Benchmark for Pr12C6I17 (C2/c)

Volume
- calculated, r²SCAN+rVV10: 34.15 Å³/atom
- measured: 33.56 Å³/atom (diffraction)